First-principles data

* monoclinic Ir₂Ni₂SiGe₃ (Pm): PET-OMat-S (machine-learned potential) bulk elastic modulus 159 GPa
* hcp Ag: EAM (force field) frequency of the lowest Γ-point optical mode (negative values denote imaginary frequencies) 64.06 1/cm
* AlN: DFT (LDA) bulk elastic modulus 211 GPa [measured: bulk modulus 200 GPa (polycrystal, ultrasonic)]
* MgGaAlO4 (Imma), -1.6% uniaxial strain along [100]: PBE+D4 calculated direct gap Eg,dir 4.006 eV
* monoclinic Ba₃Al₂TiO₈ (Cm): DFT-PBEsol lattice constant a 14.27 Å, unit cell dimension b 3.825 Å, c-axis length 7.865 Å, D_calc 5.203 g/cm^3, mean distance to the closest neighbouring atom 1.978 Å, ∠(a, c) of the conventional cell 107.4 °
* hexagonal Na₂MgSn (P6₃/mmc): PET-OMat-S (machine-learned potential) frequency of the lowest Γ-point optical mode (negative values denote imaginary frequencies) 47.22 1/cm
* orthorhombic Zr₂V₃W₄Mo (Cmm2), +2% axial strain in the [010] direction: DFT-PBEsol N(E) within ~0.2 eV of EF 0.936 states/eV per atom, energy relative to the unstrained structure 4.006 meV per atom, longitudinal stress in uniaxial tension (+) or compression (−) 4.297 GPa
* tetragonal ordered Hf₀.₇₅Zr₀.₂₅O₂ (P4̄m2), (100)-plane biaxial strain: +0.8%: DFT-PBEsol calculated VBM–CBM gap 4.27 eV
* trigonal Al₃B₃N₅As (P3m1): rev-vdW-DF2 (remark: doubtful: the cells may differ in a second way, such as a distortion that only some of them made, so their differences needn't come from the stated change) heat of formation -0.56 eV per atom
* tetragonal Nb₄N₃, (001)-plane biaxial strain: +1%: PW91 calculated VBM–CBM gap 0.00 eV [measured: unstrained Nb4N3 (tetragonal, I4/mmm): band gap 0 eV (a metal, no gap)]
* CoPdB (Fmmm): DFT-PBE N(E) within ~0.2 eV of EF 0.848 states/eV per atom, spin polarisation near the Fermi level -45.83 %, largest on-site spin moment 0.974 Bohr magnetons
* trigonal TaReS₂Se₂ (P3m1): PBE+D3(BJ) magnetic moment per atom 0.03 μB/atom
* PdPtNi2Si4 (Pm), +3% uniaxial strain along [010]: SCAN calculated VBM–CBM gap 0.00 eV
* trigonal VW₂Mo₃C₆ (P3m1): DFT-r2SCAN D_calc 10.53 g/cm^3, mean distance to the closest neighbouring atom 2.177 Å, lattice constant a 2.906 Å, c-axis length 16.80 Å, average distance from the V site to its 6 nearest neighbors 2.150 Å
* tetragonal BaPbGe₂O₆ (P4/mmm): DFT-PBEsol volume 11.7 Å3/atom
* orthorhombic In₃NSb₂ (Immm), P = 4.5 GPa: PBE+D3(BJ) maximum first-shell In–neighbour separation r_max 2.668 Å, change in cell volume -6.923 %